CoCuNb [Imma], -2.4% uniaxial strain along [001]; PET-OMat-S (machine-learned potential); energy relative to the unstrained cell 3.824 meV/atom; uniaxial stress, positive in tension -3.712 GPa
O₈ReSb₂Ta [I4̄]; RPBE; net magnetic moment 0.08 μB/atom
ReS₄Ta [P6̄m2]; DFT (PBE) (remark: doubtful: it includes the strain energy of another functional's geometry); formation energy -0.72 eV/atom
AlBIn₂Sb₄ [Cm]; PET-OMAD-S (machine-learned potential); formation energy 0.17 eV/atom
Al7Ga2P3As6 [Cm], -1.5% uniaxial strain along [100]; DFT (PBEsol); mean electron effective mass 0.33 m_e
Ge₂SbScTe₅ [P3m1], +2% uniaxial strain along [1-100], other dimensions held; DFT-LDA; calculated smallest direct gap 0.429 eV
β-PbO [Pbcm], started as Pca21; rev-vdW-DF2; volume 19.6 Å³/atom; vs expt.: volume = 19.08 Å³/atom (diffraction)
Al₃AsSb₂ [Imm2], on the lattice of Ga3AsSb2; DFT (PBE) (remark: without LO-TO splitting); highest zone-center phonon frequency 333 cm-1
AlInN₃Sc [P3m1], +1.5% uniaxial strain along [11-20]; DFT (PBEsol) (remark: doubtful: the result may have an error that comes from the set-up or the analysis); mean electron effective mass 0.58 m_e
DyNi12Tl3 [P4/mmm]; DFT (PBE); volume 13.7 Å³/atom
Mn₄O₈Sc [P6₃mc]; DFT (r2SCAN); largest spin moment on one atom 4.380 μB
HfO₈RuTi₂ [P2]; DFT (PBEsol); net magnetic moment 0.17 μB/atom
Cs3Cl2Br [P-6m2]; PET-MAD-S 1.6 (machine-learned potential); formation energy -2.19 eV/atom
SbSe₄V [P6₃/mmc]; PBE+D3(BJ); volume 22.0 Å³/atom
Ni₂P₂Th [P4/nmm]; DFT (r2SCAN); formation energy -1.08 eV/atom
CdClNZn [P3m1]; DFT-LDA; volume 18.5 Å³/atom